DFT results

According to DFT-r2SCAN, neutral arsenic on the antimony site (As_Sb) in Al₃As₂Sb in #156 (supercell size: 54 atoms) has an average outward displacement of the defect's nearest neighbors of -0.135 angstrom and a maximum host-atom displacement of 0.138 angstrom.
At the PBE+D4 level, the (11-20) surface of wurtzite InN in P63mc (5.3 Å film) (remark: doubtful: it includes the strain energy of another functional's geometry) shows a surface formation energy of 1.6 J/m².
At the DFT-PBE level, a 2D sheet of TaMoS₄ in #6 (1L) shows a work function Φ of 6.0 eV.
According to DFT (LDA), Sc₂ZnPb (110) in #123 (d_slab = 4.9 Å) has a work function Φ of 4.2 eV.
According to DFT-PBEsol, antifluorite Rb₂Se (111) (d_slab = 18.4 Å) has an electron affinity χ of 1.3 eV.
At the GFN1-xTB (tight binding) level, Si₅C₃Ge₂ in #8 (remark: doubtful: this method may have relaxed the cell to another structure than the given one) shows a DOS within ~0.4 eV of EF of 0.253 states/eV per atom.
According to DFT-HSE06, ordered Sn₀.₅Ge₀.₅Se₀.₅Te₀.₅ (112̄0) in #160 (d_slab = 19.1 Å) has an electron affinity χ of 4.1 eV.
At the DFT (LDA) level, a neutral Li interstitial in GeC7 in P-43m (32-atom cell, Ge-rich) (remark: doubtful) shows a formation energy E_f of 5.5 eV.
According to PBE+D3(BJ), a sheet of AsNbS4 in Cm (2 layers) has a calculated band gap of 0.0 eV.
At the DFT-PBEsol level, ScAlIn₂O₆ in #8 (remark: doubtful: the cell and its end members may not have kept one structure) shows a mixing energy relative to ScAl₃O₆ and ScIn₃O₆ in the Cm structure of 50.44 meV/atom.
At the DFT-PBEsol level, selenium substituting for sulfur (Se_S) (site 4 of 4) in Sb₄AsPS₄ in #8 (1-in-12 replacement) shows a substitutional energy of 0.1 eV.
At the DFT-PBEsol level, K₂PdH₄ in #139 shows a static εr of 6.
At the revTPSS level, neutral silicon on the germanium site (Si_Ge) in GeSi₃C₃Sn in #8 (32-atom cell, chemical potentials of the pure elements) (remark: doubtful: it includes the strain energy of another functional's geometry) shows a formation energy E_f of -0.2 eV.
According to LAK, GeSi₅ in #44 (remark: doubtful: it includes the strain energy of another functional's geometry) has an enthalpy of formation of 0.0 eV/atom.
At the DFT-PBEsol level, iron substituting for zinc (Fe_Zn) (site 1 of 5) in CdZn₅O₆ in #156 (1-in-15 replacement) (remark: doubtful: it includes the strain energy of another functional's geometry) shows a substitutional energy of 0.8 eV.
According to PET-OMAD-S (machine-learned potential), Li₃NbS₄ in #215 has a V/N of 27 Å^3/atom.
According to PW91, Cr₂VO₄ in #227 has a magnetic moment of 1.2 μ_B/atom.
According to DFT-r2SCAN, neutral cadmium on the tellurium site (Cd_Te) in ordered CdS₀.₅Se₀.₂₅Te₀.₂₅ in #6 (32-atom cell, chemical potentials of the pure elements) has a formation energy E_f of 2.7 eV.
According to DFT-PBEsol, CaO (001) (d_slab = 7.2 Å) has an electron affinity χ of 1.2 eV. Experiment gives CaO (Fm-3m) an electron affinity of 1 eV.
According to HSE06@PBE, Mg₂AsI (112̄0) in #160 (d_slab = 4.4 Å) has an electron affinity χ of 3.1 eV.
At the DFT-r2SCAN level, silicon substituting for aluminum (Si_Al) (next to 9 Al and 3 Mo) in NbMoAl₁₀ in #148 (1-in-40 replacement) shows a substitutional energy of 0.6 eV.
At the DFT-PBEsol level, Ga₂Te₅ in #87 shows a calculated maximum gap around the Fermi energy of 0.790 eV and a calculated electronic gap between occupied and empty levels of 0.790 eV. When Ga2Te5 (I4/m) is measured, the smallest direct gap is 1.36 eV (film, optical absorption corrected for scattering).
At the MACE-MPA-0 (machine-learned potential) level, a 2D sheet of ZrSnS₂TeSe shows an enthalpy of formation of -0.8 eV/atom.
At the PBE+D3(BJ) level, a neutral selenium vacancy (V_Se) in 2H-WSe₂ in #194 (24-atom supercell at +0.8% (0001) epitaxial strain) shows an average outward displacement of the defect's nearest neighbors of -0.078 angstrom and a maximum host-atom displacement of 0.096 angstrom.
According to WC, the (010) surface of CrVP2 in Imm2 (4.7 Å film) (remark: doubtful) has a work function Φ of 4.7 eV.
According to DFT-r2SCAN, tr3-CaSi₂ (101̄1) (d_slab = 6.5 Å) has a work function Φ of 4.0 eV.
According to DFT (LDA), the (11-20) surface of delta-WN in P-6m2 (10.0 Å film) has a work function Φ of 4.8 eV. Experiment gives WN (phase not stated) a work function of 5 eV.
According to DFT-PBEsol, FeB (001) in #62 (d_slab = 5.9 Å) has a surface formation energy of 3.3 J/m².
At the HSE06@PBE level, a sheet of LiAuI4 in P21/c (1 layer) shows an ionization potential (IP) of 6.7 eV.
At the PET-MAD-S 1.6 (machine-learned potential) level, the (110) surface of HfTiN2 in P4/mmm (8.8 Å film) shows a surface formation energy of 1.3 J/m².
At the PET-OMat-S+D3(BJ) (machine-learned potential) level, a neutral interstitial hydrogen atom (Hᵢ) in AlBNP in #156 (36-atom cell, chemical potentials of the pure elements) shows a formation energy E_f of -0.8 eV.
At the r2SCAN+rVV10 level, carbon substituting for nitrogen (C_N) (site 2 of 3) in In₃GaN₃As in #8 (+1% biaxial strain in the (112̄0) plane (indexed on the ordered cell), 1 in 12) (remark: doubtful) shows a substitutional energy of 1.8 eV.